How well do first-principles methods describe MgAgAs-type ErPdSb?

Band gap
- calculated, r2SCAN: 0.00 eV
- calculated, MS-B86bl: 0.00 eV
- calculated, WC: 0.00 eV
- calculated, PBEsol+SOC: 0.00 eV
- calculated, r2SCAN+SOC: 0.00 eV
- calculated, PBEsol: 0.00 eV
- calculated, LDA+U: 0.00 eV
- measured: 0.28 eV (polycrystal, Arrhenius slope of high-temperature resistivity)

Lattice constant a
- calculated, revPBE+D3: 6.448 Å
- calculated, PBE: 6.562 Å
- calculated, r2SCAN+D3: 6.482 Å
- calculated, rVV10: 6.615 Å
- calculated, LDA: 6.401 Å
- calculated, AM05: 6.46 Å
- calculated, BEEF-vdW: 6.599 Å
- calculated, optB86b-vdW: 6.509 Å
- calculated, r2SCAN: 6.518 Å
- calculated, optB88-vdW: 6.55 Å
- calculated, revPBE: 6.605 Å
- calculated, PBEsol: 6.512 Å
- calculated, PBE0: 6.512 Å
- calculated, HSE06: 6.512 Å
- measured: 6.472 Å (single crystal, single-crystal X-ray diffraction)

Young's modulus
- calculated, SCAN: 142 GPa
- calculated, revPBE+D3: 132 GPa
- calculated, HSE06: 130 GPa
- calculated, vdW-DF2: 83.4 GPa
- calculated, r2SCAN: 128 GPa
- calculated, PBE: 115 GPa
- calculated, OFR2: 131 GPa
- calculated, revPBE: 109 GPa
- calculated, r2SCAN+D3: 134 GPa
- calculated, MS2: 134 GPa
- calculated, PBEsol: 131 GPa
- calculated, LDA: 139 GPa
- calculated, r2SCAN+rVV10: 133 GPa
- calculated, PBE0: 131 GPa
- measured: 123 GPa (half-Heusler, polycrystal, PEM)